Calculated properties

Q: What does vdW-DF-C09 give for CuTaO3 in R-3c?
A: The bulk modulus K is 236 GPa.

Q: What does MACE-MPA-0 (machine-learned potential) give for TaMo2 in P-3m1?
A: The bulk modulus K is 296 GPa.

Task: estimate the PET-OMat-S (machine-learned potential) result for monoclinic Sc3B5N8 in #5.
Answer: bulk modulus K 111 GPa

Task: estimate the r2SCAN+D4 result for rhombohedral magnesium iodide in #166.
Answer: bulk modulus K 16 GPa

Q: What does MACE-MPA-0 (machine-learned potential) give for rhombohedral HgZnSSe in #160?
A: The bulk modulus K is 52 GPa.

Q: What does PET-OMat-S (machine-learned potential) give for trigonal CaMg2Bi2 in #164?
A: The bulk modulus K is 34 GPa.
As measured, it has a bulk modulus of 37 GPa (synchrotron XRD in a diamond anvil cell).

Task: estimate the PET-OMAD-S (machine-learned potential) result for TaWCN in Cm.
Answer: bulk modulus K 345 GPa

Task: estimate the MACE-MPA-0 (machine-learned potential) result for BaSrIrO4 in I4mm.
Answer: bulk modulus K 113 GPa

Q: What does GFN1-xTB (tight binding) give for orthorhombic Ga2InP2As in #44?
A: The bulk modulus K is 68 GPa.

Q: What does SevenNet-l3i5 (machine-learned potential) give for monoclinic TlAlH4 in #15?
A: The bulk modulus K is 27 GPa.

Task: estimate the PET-OMAD-S (machine-learned potential) result for half-Heusler MgAuSn.
Answer: bulk modulus K 72 GPa

Task: estimate the DFT (PBE) result for rock-salt yttrium monosulfide in #225.
Answer: bulk modulus K 94 GPa
Experimentally, it has a bulk modulus of 93 GPa (powder, high-pressure energy-dispersive XRD).

Q: What does DFT (PBEsol) give for Cu3Au-type Pt3Zn?
A: The bulk modulus K is 247 GPa.

Q: What does MACE-MPA-0 (machine-learned potential) give for orthorhombic Ti2VMn2Zn3 in #38?
A: The bulk modulus K is 104 GPa.

Task: estimate the SevenNet-0 (machine-learned potential) result for orthorhombic Ba2CaFeO4 in #47.
Answer: bulk modulus K 70 GPa

Task: estimate the r2SCAN meta-GGA result for trigonal ZnHgSeTe in #156 (keeping the CdHgSeTe lattice).
Answer: bulk modulus K 28 GPa

Q: What does DFT (PBE) give for cubic cesium strontium iodide in #221?
A: The bulk modulus K is 13 GPa.

Q: What does DFT-LDA give for hexagonal boron phosphide in #187?
A: The bulk modulus K is 75 GPa.
When BP (zincblende, F-43m) is measured, the bulk modulus is 170 GPa.

Task: estimate the GFN1-xTB (tight binding) result for zinc-blende beryllium selenide.
Answer: bulk modulus K 88 GPa
When BeSe (F-43m) is measured, the bulk modulus is 92.2 GPa (zinc blende (B3), powder, 300 K).

Q: What does PET-OMat-S (machine-learned potential) give for orthorhombic PNbO4 in #65?
A: The bulk modulus K is 246 GPa.

Task: estimate the MACE-MPA-0 (machine-learned potential) result for cubic Ti3InN4 in #221 (keeping the Hf3InN4 lattice).
Answer: bulk modulus K 128 GPa

Task: estimate the MACE-MPA-0 (machine-learned potential) result for tetragonal Ca2TiSiO6 in #123.
Answer: bulk modulus K 194 GPa
As measured, Ca2TiSiO6 (Fm-3m) has a bulk modulus of 188 GPa (ultrasonic interferometry).

Task: estimate the PET-OMAD-S (machine-learned potential) result for trigonal ordered W0.5Mo0.5Al5 in #149.
Answer: bulk modulus K 133 GPa

Q: What does DFT (PBE) give for trigonal ordered Sc0.5Al0.5N in #156?
A: The bulk modulus K is 159 GPa.